{"compound": "rutile-type zirconia", "system": "+3% biaxial strain in the (001) plane", "measured": "unstrained ZrO2 (P21/c): volume 11.70 Å³/atom (diffraction)", "method": "PET-MAD-S 1.6 (machine-learned potential)", "volume [Å³/atom]": 13}
{"compound": "Ti2Al", "space_group": "P6_3/mmc", "method": "DFT (PBEsol)", "volume [Å³/atom]": 16}
{"compound": "Zn4TeS3", "space_group": "P6_3mc", "method": "PET-OMat-S (machine-learned potential)", "mean lattice thermal conductivity at 300 K [W/(m K)]": 11.21, "lattice thermal conductivity across the c axis at 300 K [W/(m K)]": 10.33, "lattice thermal conductivity along the c axis at 300 K [W/(m K)]": 12.97, "mean lattice thermal conductivity at 300 K with a single isotope of each element [W/(m K)]": 11.82}
{"compound": "BaSr3Ti4O12", "space_group": "P4/mmm", "measured": "Ba0.25Sr0.75TiO3 (alloy, Pm-3m): band gap 3.4 eV (film, UV-vis spectrophotometry)", "method": "GW (G0W0@r2SCAN)", "calculated smallest direct gap [eV]": 3.618}
{"compound": "AuO", "space_group": "P4_2/mmc", "method": "PET-OMAD-S (machine-learned potential)", "volume [Å³/atom]": 15}
{"compound": "RuGa2", "space_group": "Fddd", "method": "DFT (PBEsol)", "remark": "without LO-TO splitting", "highest zone-center phonon frequency [cm-1]": 293}
{"compound": "TaV3P2", "space_group": "I4mm", "method": "LAK", "remark": "doubtful: it includes the strain energy of another functional's geometry", "formation energy [eV/atom]": -0.8}
{"compound": "lanthanum fluoride selenide", "space_group": "P-6m2", "measured": "LaSeF (P4/nmm): band gap 2.3 eV (powder, diffuse reflectance)", "method": "B3PW91", "calculated smallest direct gap [eV]": 2.605}
{"compound": "Ca2AgAl7", "space_group": "P-4m2", "method": "OFR2", "volume [Å³/atom]": 20}
{"compound": "palladium diselenide", "space_group": "Pbca", "system": "-2% uniaxial strain along [100]", "method": "DFT (PBEsol)", "longest distance from Pd to its first shell of neighbours [Å]": 2.588, "mean transverse strain [%]": 0.811}
{"compound": "TiVInC", "space_group": "P-6m2", "method": "DFT (r2SCAN)", "lattice constant a [Å]": 3.080, "lattice constant c [Å]": 13.76, "density [g/cm³]": 6.631, "mean distance to the nearest neighbour [Å]": 2.290}
{"compound": "zinc-blende cobalt mononitride", "system": "-4.5% uniaxial strain along [110], other dimensions held", "method": "hybrid DFT (HSE06)", "calculated band gap [eV]": 0.0}
{"compound": "LiPdP", "space_group": "F-43m", "system": "on the lattice of CuPdP", "method": "hybrid DFT (HSE06)", "calculated band gap [eV]": 0.0}
{"compound": "HfRuIrAl", "space_group": "F-43m", "method": "DFT (PBEsol)", "remark": "without LO-TO splitting", "highest zone-center phonon frequency [cm-1]": 283}
{"compound": "CaSn2Se3", "space_group": "Immm", "system": "+2.25% shear strain between [001] and [010]", "method": "hybrid DFT (HSE06)", "remark": "doubtful: the cells may differ in a second way, such as a distortion that only some of them made, so their differences needn't come from the stated change", "lowest optical phonon at the zone centre (negative if imaginary) [cm⁻¹]": 32.43}
{"compound": "Y2Pt3NiAl2", "space_group": "P3m1", "method": "PET-OMat-S (machine-learned potential)", "shear modulus (Hill average) [GPa]": 45.46, "Young's modulus (Hill average) [GPa]": 120.3, "elastic constant C11 [GPa]": 190.7, "elastic constant C12 [GPa]": 104.1, "elastic constant C13 [GPa]": 70.64, "elastic constant C33 [GPa]": 160.4}
{"compound": "BaMg3SnN4", "space_group": "Cm", "method": "hybrid DFT (HSE06)", "calculated smallest direct gap [eV]": 2.357}
{"compound": "Y3BiO2S4", "space_group": "Cm", "method": "DFT (r2SCAN)", "remark": "doubtful: the cell and its end members may not have kept one structure", "energy of mixing from Bi2OS2 and Y2OS2 in the Ibam structure [meV/atom]": 9.640}
{"compound": "FePd4Au", "space_group": "Pmmm", "method": "PET-OMat-S (machine-learned potential)", "volume [Å³/atom]": 15}
{"compound": "Ca2Zn3S5", "space_group": "R3m", "method": "DFT (PBEsol)", "remark": "without LO-TO splitting", "highest zone-center phonon frequency [cm-1]": 370}
{"compound": "Ta3MoGe2C2", "space_group": "P3m1", "method": "MACE-MPA-0 (machine-learned potential)", "lowest optical phonon at the zone centre (negative if imaginary) [cm⁻¹]": 63.05}
{"compound": "RhPdZnAl", "space_group": "P4mm", "method": "DFT (r2SCAN)", "phonon-limited resistivity at 300 K [μΩ cm]": 7}
{"compound": "TiHfGa6", "space_group": "P4/mmm", "system": "on the lattice of ScHfGa6", "method": "MS2", "remark": "doubtful", "density of states within about 0.2 eV of the Fermi level [states/eV per atom]": 0.523}
{"compound": "In4P2AsSb", "space_group": "P3m1", "method": "PET-OMat-S (machine-learned potential)", "formation energy [eV/atom]": -0.2}